GaAl2InN3As (Pm, no. 6) / r²SCAN / electronic DOS in a window of about ±0.2 eV centered on the Fermi energy 0.043 states/eV per atom
face-centered cubic Pd / vdW-DF-cx / V/N 14.6 A^3/atom; vs experiment: volume = 14.75 Å³/atom (diffraction)